First-principles data

| Crystal | Symmetry | Case | Functional | Volume [Å³ per atom] | expt. |
|---|---|---|---|---|---|
| SiO2 | C2/m | - | PBEsol | 8.2 | SiO2 (P3221): volume 12.56 Å³/atom (298 K, diffraction) |
| ordered Rb0.5Li0.5Br | Immm | at 1.5 GPa | r2SCAN+D3(BJ)-ATM | 28.7 | Rb0.5Li0.5Br (Cmcm) at ambient pressure: volume 31.56 Å³/atom (diffraction) |
| MgLu2HfO6 | R-3 | - | PBEsol | 12.5 | - |
| TaZnGa2 | P4/mmm | - | MS1 | 15.2 | - |
| Sc2Ti3Ir | R-3m | - | PBEsol | 18.1 | - |
| Al2S3 (aluminum sulfide) | Cc | - | PBEsol | 21.3 | - |
| NaIF2 | P63/mmc | - | PET-MAD-S 1.6 (machine-learned potential) | 20.4 | - |
| Zr3TiBi2As2 | P3m1 | - | PBEsol | 21.6 | - |